HSE06 run on tetragonal Ba₃Ni₂O₆ in I4/mmm, (101) surface plane, d_slab = 11.4 Å finished: maximum site-projected spin moment = 1.875 μ_B
r2SCAN+D3(BJ) run on orthorhombic Cu₂V₂O₇ in Fdd2 (remark: not the ground state) finished: maximum site-projected spin moment = 0.677 μ_B; vs observed: ordered moment = 0.84 μB (for Cu, 5 K, neutron powder diffraction)